Computed values

| compound | space group | case | method | atomic volume [Å3/atom] | experimental value |
|---|---|---|---|---|---|
| monoclinic Rb2HOCl | P21/m | - | r²SCAN | 24 | - |
| WMoCuPt | Pmmm | - | PET-OMAD-S (machine-learned potential) | 14 | - |
| LaAuSe2 | C2/m | -1% biaxial strain in the (001) plane | r²SCAN | 30 | - |
| CdZn3S4 | Amm2 | +0.8% biaxial strain in the (001) plane | LDA | 20 | - |
| hexagonal InHf2N | P63/mmc | - | MS-B86bl | 17 | - |
| Mo2Si3C5 | R3m | - | PET-OMat-S (machine-learned potential) | 11 | - |
| cubic BaFeO3 | Pm-3m | at 1.5 GPa | HSE06 | 12 | BaFeO3 (R3m) at ambient pressure: volume 13.08 Å³/atom (293 K, diffraction) |
| tetragonal ordered Mg0.25Zn0.75O | I-42m | - | PET-OMat-S+D3(BJ) (machine-learned potential) | 12 | - |
| orthorhombic Zn4SnS5 | Imm2 | - | PBEsol | 21 | - |
| SnPb3STe3 | Pmm2 | - | optB88-vdW | 35 | - |
| cubic Na6OTe2 | Fm-3m | - | PBEsol | 24 | - |
| monoclinic MoVSi3Ge | Cm | ε_biax = +3% in the (100) plane | PET-MAD-S 1.6 (machine-learned potential) | 14 | - |
| rhombohedral MgTe (magnesium telluride) | R-3m | ε_biax = +1% in the (0001) plane | MACE-MPA-0+D3(BJ) (machine-learned potential) | 32 | unstrained MgTe (P63mc): volume 32.42 Å³/atom (diffraction) |
| monoclinic GaAl2B2P5 | Cm | - | SevenNet-0 (machine-learned potential) | 17 | - |
| MgFeF6 | R-3 | - | r2SCAN+rVV10 | 12 | - |
| orthorhombic In2LuS4 | Imma | - | SG4 | 24 | - |
| orthorhombic V2Hf2C3N | Pmmm | - | PET-OMat-S (machine-learned potential) | 11 | - |
| 4H-tin(IV) sulfide | P63mc | - | PET-OMAD-S+D3(BJ) (machine-learned potential) | 21 | - |
| FeSi | Pm-3m | +2% biaxial strain in the (001) plane | PET-MAD-S 1.6 (machine-learned potential) | 10 | - |
| Cs3SO4F | P-43m | - | PBEsol | 23 | - |
| monoclinic AlIn2P3 | Cm | - | optPBE-vdW | 22 | - |
| rhombohedral In5N3P2 | R3m | - | HSE06 | 19 | - |
| tetragonal scheelite BiVO4 | I41/a | - | AM05 | 13 | BiVO4 (Pbcn): volume 13.51 Å³/atom (diffraction) |
| Pt2B | P4/mmm | - | PBEsol | 13 | - |